Calculated properties

Crystal & Space group & Method & Average volume per atom [A^3/atom] & observed \\
\hline
ordered Ta0.5Nb0.5C & P-6m2 & DFT-LDA & 11.1 & - \\
Hf3NbC4 & Pm-3m & PET-OMAD-S (machine-learned potential) & 11.9 & - \\
Mg2TiSnO6 & R3 & rigid-ion Morse (force field) & 11.0 & - \\
Li2O & Fm-3m & SCAN & 8.2 & volume 8.22 Å³/atom (diffraction) \\